r²SCAN gives orthorhombic BaLiS<sub>3</sub>Y (space group Cmcm, orthorhombic) a volume of 24 Å³/atom.

r2SCAN+U gives orthorhombic Ca<sub>2</sub>O<sub>4</sub>Pu (space group Pbam, orthorhombic) a volume of 14 Å³/atom.

r²SCAN predicts that rhombohedral COZr<sub>6</sub> (space group R32, rhombohedral) has a volume of 19 Å³/atom.

r2SCAN+rVV10 predicts that triclinic C<sub>16</sub>H<sub>19</sub>BrO<sub>3</sub> (space group P-1, triclinic) has a volume of 9 Å³/atom.

r2SCAN+U gives cubic Ba<sub>2</sub>MoNbO<sub>6</sub> (space group Fm-3m, cubic) a volume of 14 Å³/atom.

r²SCAN predicts that InGaIrO6 (space group P-31c) has a volume of 11 Å³/atom.

r²SCAN gives orthorhombic Ca<sub>3</sub>Sn<sub>4</sub>Y<sub>3</sub> (space group Amm2, orthorhombic) a volume of 30 Å³/atom.

r2SCAN+rVV10 gives Y2InTe4 (space group C2/m) a volume of 34 Å³/atom.

r²SCAN gives Y5Pd2Ga (space group I4/mcm) a volume of 25 Å³/atom.

r2SCAN+U+rVV10 predicts that tetragonal Br<sub>4</sub>Cs<sub>2</sub>I<sub>2</sub>V (space group I4/mmm, tetragonal) has a volume of 36 Å³/atom.

r²SCAN gives orthorhombic B<sub>3</sub>CrNi (space group Cmcm, orthorhombic) a volume of 8 Å³/atom.

r²SCAN predicts that cubic Ge<sub>6</sub>Pd<sub>7</sub>Sc<sub>4</sub> (space group Im-3m, cubic) has a volume of 17 Å³/atom.

r²SCAN predicts that rhombohedral Ga<sub>3</sub>Li<sub>3</sub>Pd<sub>2</sub> (space group R3m, rhombohedral) has a volume of 14 Å³/atom.

r²SCAN gives tetragonal AuLa<sub>2</sub>MnN (space group P4/mmm, tetragonal) a volume of 21 Å³/atom.

r2SCAN+rVV10 predicts that C14H13NO3S (space group P-1) has a volume of 9 Å³/atom.

r²SCAN predicts that Ni8Rh (space group I4/mmm) has a volume of 11 Å³/atom.

r²SCAN predicts that tetragonal CaSrZn (space group P4/nmm, tetragonal) has a volume of 34 Å³/atom.

r2SCAN+rVV10 gives orthorhombic FHg<sub>2</sub>Tl (space group Pmmn, orthorhombic) a volume of 25 Å³/atom.

r²SCAN predicts that tetragonal RhSnSr (space group P4/nmm, tetragonal) has a volume of 26 Å³/atom.

r2SCAN+rVV10 gives tetragonal BeLi<sub>2</sub>SiTe<sub>4</sub> (space group I-4, tetragonal) a volume of 27 Å³/atom.

r2SCAN+rVV10 gives monoclinic InKSe<sub>3</sub>Zn (space group P2<sub>1</sub>/m, monoclinic) a volume of 27 Å³/atom.

r²SCAN predicts that K3InSi2O7 (space group P63/mmc) has a volume of 15 Å³/atom.

r2SCAN+rVV10 predicts that RbCuBr3 (space group I4/mmm) has a volume of 28 Å³/atom.

r2SCAN+rVV10 gives InCrSe3 (space group Pnma) a volume of 26 Å³/atom.

r²SCAN predicts that MgIrAl2 (space group Cmcm) has a volume of 17 Å³/atom.

r²SCAN predicts that CaYMgGa (space group F-43m) has a volume of 25 Å³/atom.

r²SCAN gives Ac2IrHg (space group R-3m) a volume of 33 Å³/atom.

r²SCAN gives Sc3CoZn (space group Fmmm) a volume of 19 Å³/atom.

r²SCAN gives monoclinic As<sub>2</sub>Pd<sub>8</sub>Te (space group C2/m, monoclinic) a volume of 16 Å³/atom.

r²SCAN gives monoclinic InO<sub>11</sub>P<sub>3</sub>Pb<sub>2</sub> (space group P2<sub>1</sub>/c, monoclinic) a volume of 14 Å³/atom.

r²SCAN predicts that Mg3FeAl9Si5 (space group P-62m) has a volume of 16 Å³/atom. As measured, it has a volume of 16.80 Å³/atom (diffraction).

r²SCAN gives Y2ScCu (space group Pnma) a volume of 25 Å³/atom.